First-principles data

TaW3S6Se2 (P3m1) | GFN1-xTB (tight binding) | V/N 17.4 Å³ per atom
Ga6As3P2Sb (Cm), under uniaxial strain of +3% in the [001] direction | PBEsol | V/N 23.2 Å³ per atom
Ga2CS (P-4m2) | PBEsol | reciprocal of the direction-averaged inverse hole effective mass 0.315 m₀ | shear modulus (VRH average) 66.36 GPa | modulus of elasticity (Hill average) 166.6 GPa | second-order elastic constant C11 235.9 GPa | second-order elastic constant C12 27.83 GPa
GaNiInF6 (P312) | r2SCAN+rVV10 | V/N 15.3 Å³ per atom
CuTa (P2_1/m) | PBEsol (remark: doubtful: it relaxed to a cell whose proportions differ from the given one's by over 8%) | calculated energy gap 0.00 eV
Ag6CaGe2 (P4/mmm), biaxially strained by +2% in the (001) plane | SOGGA | calculated energy gap 0.00 eV
Cr4V3 (R-3), +1% [0001] uniaxial strain, lateral dimensions fixed | MACE-MPA-0 (machine-learned potential) | strain energy 1.272 meV per atom | uniaxial stress (+ tensile, − compressive) 3.250 GPa
cubic Laves phase Ru2Pu | PBEsol+SOC | mean density of states in a window of roughly ±0.2 eV centred on E_F 2.207 states/eV per atom | highest spin magnetic moment among all atomic sites 4.230 μ_B | largest orbital moment magnitude on any atom 2.271 μ_B
UPSe (P4/nmm), +2.4% [001] uniaxial strain, lateral dimensions fixed | PBEsol+SOC | magnetic moment 0.55 μB/atom [experiment: unstrained UPSe (I4/mmm): saturation moment per atom 0.3433 μB (5 K, spontaneous moment from easy-axis magnetisation)]
AuCo4Ta (F-43m) | PBEsol | second-order elastic constant C44 111.2 GPa | highest spin magnetic moment among all atomic sites 0.808 μ_B | Poisson's ratio (Hill) 0.308 | aggregate compressional wave velocity V_P 5.260 km s⁻¹ | aggregate shear-wave velocity V_S 2.769 km s⁻¹ | elastic Debye temperature θ_D 400.9 K
WMnSrO6 (P312) | SevenNet-l3i5 (machine-learned potential) | second-order elastic constant C44 32.46 GPa | Poisson's ratio (Hill) 0.310 | aggregate compressional wave velocity V_P 5.071 km s⁻¹ | aggregate shear-wave velocity V_S 2.663 km s⁻¹ | elastic Debye temperature θ_D 368.8 K
C10H6F6N2O2 (P-1) | LDA (remark: doubtful) | electron effective mass 2.34 m₀
FeLaSrBaO6 (F-43m) | LDA (remark: not the ground state) | highest spin magnetic moment among all atomic sites 2.248 μ_B
TiZrBa2O6 (P4/mmm) | MACE-MPA-0 (machine-learned potential) | ΔE_f -3.28 eV atom⁻¹
Zr2GeSbTe2 (P-4m2) | HSE06+D3(BJ) | mean density of states in a window of roughly ±0.2 eV centred on E_F 0.245 states/eV per atom
IrLaAs (I4_1md), under uniaxial strain of -4.5% in the [100] direction | r2SCAN (remark: doubtful: the average over energy may be far from the value at the Fermi level itself, and can even change the other way) | mean density of states in a window of roughly ±0.2 eV centred on E_F 0.515 states/eV per atom
Ni2Pd3PtSi3 (Amm2), biaxially strained by +1.5% in the (001) plane | PET-OMat-S (machine-learned potential) | strain energy 3.691 meV per atom | direction-averaged in-plane stress σ_ip (positive for tension) 2.858 GPa
CuPdTi4 (P4/mmm) | PBEsol (remark: without LO-TO splitting) | ω_max(Γ) 307 cm⁻¹
CrHf2Pd (Fm-3m) | PBEsol | V/N 16.5 Å³ per atom
GaNiAuPt (P4/nmm) | PBEsol | ΔE_f -0.28 eV atom⁻¹
CuCaAsF (P4/nmm), under uniaxial strain of +1% in the [100] direction | PBEsol | V/N 16.0 Å³ per atom
plutonium monosulfide (Pm-3m) | PBEsol | second-order elastic constant C12 63.41 GPa | second-order elastic constant C44 51.43 GPa | highest spin magnetic moment among all atomic sites 5.548 μ_B | Poisson's ratio (Hill) 0.276 | aggregate compressional wave velocity V_P 3.725 km s⁻¹ | aggregate shear-wave velocity V_S 2.073 km s⁻¹
rock-salt CdTe (Fm-3m), -0.8% uniaxial strain along [001] | r2SCAN | mean density of states in a window of roughly ±0.2 eV centred on E_F 0.409 states/eV per atom | Fermi velocity averaged over the Fermi surface 5.090 10⁵ m/s | strain energy 0.543 meV per atom | uniaxial stress (+ tensile, − compressive) -0.652 GPa
ZnAuI3 (C2/m), at the lattice parameters of InZnI3 | r2SCAN+rVV10 (remark: doubtful: a control may not isolate what it is meant to, or may not be quite as described) | photon energy at which the absorption coefficient reaches 10 μm⁻¹ 2.848 eV | power reflection coefficient at 589 nm 16.65 % | index of refraction at 589 nm 2.379 | k (589 nm) 0.000 | index of refraction at 193 nm 2.128 | k (193 nm) 1.206
SnCuSb2 (I-42d), at a pressure of 1.5 GPa | r2SCAN | calculated energy gap 0.00 eV
Pt6WCr (P-6m2) | MACE-MPA-0 (machine-learned potential) | bulk modulus K 255 GPa
NiCoMnV (Pmmm) | LDA | mean density of states in a window of roughly ±0.2 eV centred on E_F 0.866 states/eV per atom | Fermi velocity averaged over the Fermi surface 2.970 10⁵ m/s | spin polarization ratio near the Fermi energy 14.37 % | shear modulus (VRH average) 141.1 GPa | modulus of elasticity (Hill average) 360.2 GPa | highest spin magnetic moment among all atomic sites 1.213 μ_B
Ir3GaGe2 (P6/mmm) | PBEsol | V/N 16.8 Å³ per atom
Pt4Ce3Ge2Si2 (Immm) | PBEsol | mean density of states in a window of roughly ±0.4 eV centred on E_F 2.512 states/eV per atom | spin polarization ratio near the Fermi energy 13.48 % | highest spin magnetic moment among all atomic sites 0.364 μ_B
PtFe7 (I4/mmm) | PBEsol | mean density of states in a window of roughly ±0.2 eV centred on E_F 0.750 states/eV per atom | spin polarization ratio near the Fermi energy -8.75 % | shear modulus (VRH average) 88.78 GPa | modulus of elasticity (Hill average) 231.3 GPa | second-order elastic constant C11 324.8 GPa | second-order elastic constant C12 92.87 GPa
GaBNSb (P3m1), at a pressure of 3 GPa | rev-vdW-DF2 | V/N 15.0 Å³ per atom
antiperovskite SnCa3O (Pm-3m) | MACE-MPA-0 (machine-learned potential) | V/N 23.1 Å³ per atom [experiment: volume 22.59 Å³/atom (diffraction)]